PET-OMAD-S (machine-learned potential) run on hexagonal La2O3 (space group P-3m1), +4.5% shear strain between [1-100] and [11-20] finished: E_strained − E_unstrained = 10.68 meV atom⁻¹, shear stress = 3.109 GPa
PET-OMat-S (machine-learned potential) run on Zr₅SnN₆ (space group C2/m) (remark: without LO-TO splitting) finished: ω_max(Γ) = 461 cm⁻¹
PBEsol run on Pd3Au (space group Pm-3m), on the lattice of Ag3Au finished: density of states N(E) averaged over approximately E_F ± 0.2 eV = 1.454 states/eV per atom
PBE+D3 run on LiC (space group Immm), +4.5% biaxial strain in the (001) plane finished: mean atomic volume = 12.2 A^3/atom; vs observed: unstrained LiC (Immm): volume 11.99 Å³/atom (diffraction)
PW91 run on ZrPt (space group Pm-3m) finished: computed energy band gap = 0.00 eV; vs observed: ZrPt (Cmcm): band gap 0 eV (a metal, no gap)
PBE run on ordered Hg₀.₅Zn₀.₅Se (space group R3m) (remark: doubtful) finished: G_VRH = 17.87 GPa, VRH Young's modulus = 47.74 GPa, elastic constant C11 = 73.06 GPa, elastic constant C12 = 35.36 GPa, elastic constant C13 = 32.82 GPa, elastic constant C33 = 90.06 GPa
PBE+D3(BJ) run on β-GaS (space group P63/mmc) finished: mean atomic volume = 21.6 A^3/atom; vs observed: volume 21.57 Å³/atom (diffraction)
PBEsol run on YLuRu₆C₄ (space group P6/mmm), +0.75% biaxial strain in the (0001) plane finished: density of states N(E) averaged over approximately E_F ± 0.4 eV = 0.458 states/eV per atom, E_strained − E_unstrained = 1.893 meV atom⁻¹, ⟨σ_∥⟩ (tension positive) = 3.642 GPa
r²SCAN run on BaHfZn₂ (space group P4/mmm) finished: ΔH_f = -0.07 eV/atom
LDA run on PbTiO3 (space group P4mm), +1.2% biaxial strain in the (100) plane (remark: without LO-TO splitting) finished: ω_max(Γ) = 627 cm⁻¹; vs observed: unstrained PbTiO3 (tetragonal, P4mm): highest zone-centre phonon 794 cm⁻¹ (single crystal, A1(LO3) mode, Raman)
PBEsol+D3 run on Cu2Se (space group Pn-3m) finished: mean atomic volume = 22.4 A^3/atom; vs observed: Cu2Se (F-43m): volume 16.60 Å³/atom (diffraction)
PBEsol run on NiO (space group R3̄m), +2.4% uniaxial strain along [0001] finished: unit-cell parameter a = 2.896 Å, unit cell dimension c = 7.260 Å, crystal density = 7.054 g/cc, average nearest-neighbour interatomic distance = 2.064 Å, smallest first-neighbour distance of nickel = 2.064 Å, distance from Ni to its farthest first-shell neighbor = 2.064 Å; vs observed: unstrained NiO (NaCl type, rhombohedrally distorted, R-3m): a = 4.18 Å; unstrained NiO (trigonal, R-3m): density 6.79 g/cm³ (296 K, X-ray density)
PBE run on Al₆Te₇ (space group P2₁/m) finished: density of states N(E) averaged over approximately E_F ± 0.4 eV = 0.180 states/eV per atom
LDA (VWN) run on KYF₄ (space group R3̄m) (remark: doubtful) finished: hole eff. mass (directional harmonic avg.) = 4.101 m₀
HSE06@PBE run on CdHg5Te6 (space group C2), +2% biaxial strain in the (001) plane finished: computed energy band gap = 1.10 eV
PBEsol run on WSe₂, two-dimensional (2D) nanosheet finished: work function = 4.36 eV
PET-OMAD-S (machine-learned potential) run on Zr3Nb3CN5 (space group Cm) finished: ΔH_f = -1.48 eV/atom
PBEsol run on HfZrSnSiO₈ (space group Pmmm) finished: unit-cell parameter a = 3.092 Å, b-axis lattice constant = 6.601 Å, unit cell dimension c = 6.702 Å, crystal density = 6.609 g/cc, average nearest-neighbour interatomic distance = 1.964 Å
r²SCAN run on perovskite KZnF₃ (space group Pm3̄m), -0.75% uniaxial strain along [001] finished: mean atomic volume = 13.2 A^3/atom; vs observed: unstrained KZnF3 (Pm-3m): volume 13.29 Å³/atom (diffraction)
r²SCAN run on BaSrTi2O6 (space group Amm2) finished: mean atomic volume = 12.5 A^3/atom
r²SCAN run on Ag₃CuAu₂Sn₂ (space group Pm) finished: ΔH_f = 0.00 eV/atom
PET-MAD-S 1.6+D3(BJ) (machine-learned potential) run on NaBrF (space group I4/mmm) (remark: doubtful: the cell is unstable against strain in DFT) finished: elastic constant C11 = 70.16 GPa, elastic constant C12 = 6.10 GPa, elastic constant C13 = 9.73 GPa, elastic constant C33 = 89.11 GPa, elastic constant C44 = -6.76 GPa
r²SCAN run on NiSi₂ (space group Fm3̄m) finished: density of states N(E) averaged over approximately E_F ± 0.2 eV = 0.272 states/eV per atom, Fermi-surface average of v_F = 6.741 10⁵ m/s
r²SCAN run on CoAl₂O₄ (space group Fd3̄m), +3.6% biaxial strain in the (001) plane finished: mean atomic volume = 9.7 A^3/atom